Calculated properties

Q: What does rev-vdW-DF2 give for an ultrathin sheet of hexagonal WSTe (space group P63mc) (2-layer stack) (remark: doubtful: the gap is so narrow that the bands may be crossed or inverted)?
A: The computed smallest direct gap is 0.457 eV.

Q: What does DFT-HSE06 give for a substitutional tin impurity at the bismuth site in tetragonal InBi (space group P4/nmm) (substitution level 1/16)?
A: The density of states within about 0.4 eV of the Fermi level is 0.287 states/eV per atom.

Q: What does DFT-PBEsol give for the (110) facet of tetragonal ZnO (space group I4cm) (13.5 Å thick film)?
A: The surface energy is 0.98 J/m².

Q: What does DFT-r2SCAN give for orthorhombic Y3Ga (space group Cmmm)?
A: The volume is 28.4 Å³ per atom.

Q: What does r2SCAN+D3(BJ) give for an ultrathin sheet of trigonal Mg3H4Si2O9 (space group P31m) (1L)?
A: The formation energy is -2.40 eV per atom.

Q: What does DFT (LDA) give for SnSbAs2 (space group R3m)?
A: The density of states within about 0.4 eV of the Fermi level is 0.386 states/eV per atom.

Task: estimate the DFT-PBEsol result for a neutral cesium monovacancy in trigonal Cs2PbCl6 (space group P-3) (27-atom supercell, elemental reference states).
Answer: formation energy 5.65 eV

Q: What does rVV10 give for VMoO5 (space group P4/n)?
A: The density of states within about 0.4 eV of the Fermi level is 0.123 states/eV per atom, the spin polarisation near the Fermi level is 44.79 % and the largest spin moment on one atom is 0.643 μB.
In experiments on it, the ordered moment is 0.41 μB (for V, 2 K, neutron powder diffraction).

Q: What does BEEF-vdW give for tetragonal MgNi2In (space group P4/mmm)?
A: The density of states within about 0.4 eV of the Fermi level is 0.573 states/eV per atom.

Q: What does PET-OMat-S (machine-learned potential) give for the (110) surface of TiPdNiSn (space group F-43m) (4.4 Å film)?
A: The surface energy is 1.14 J/m².

Q: What does BEEF-vdW give for an ultrathin sheet of orthorhombic PbO (space group Pnma) (2-layer stack) (remark: doubtful)?
A: The electron effective mass is 0.31 electron masses.

Task: estimate the DFT-PBEsol result for the (11-20) facet of trigonal TlMnSbI6 (space group P312) (15.0 Å thick film).
Answer: computed band gap 1.61 eV

Task: estimate the optB88-vdW result for the (100) surface of In2Ga2BAs5 (space group I-4m2) (5.9 Å film).
Answer: computed band gap 0.00 eV

Task: estimate the vdW-DF-C09 result for In substituting for Al (site 2 of 4) in NiCu5Al4 (space group P3m1) (25% In).
Answer: density of states within about 0.4 eV of the Fermi level 0.518 states/eV per atom and spin polarisation near the Fermi level -8.43 %

Task: estimate the PET-OMat-S (machine-learned potential) result for the (0001) facet of trigonal Fe2Ni7 (space group P-31m) (6.0 Å thick film).
Answer: surface energy 1.87 J/m²

Task: estimate the DFT-HSE06 result for trigonal Hf2NbIr9 (space group P-3m1).
Answer: density of states within about 0.4 eV of the Fermi level 0.371 states/eV per atom, shear modulus (Hill average) 210.2 GPa, Young's modulus (Hill average) 518.6 GPa, energy of mixing from NbIr3 and HfIr3 in the Pm-3m structure -17.45 meV/atom, Poisson's ratio (Hill average) 0.234 and longitudinal speed of sound in a polycrystal 5.481 km/s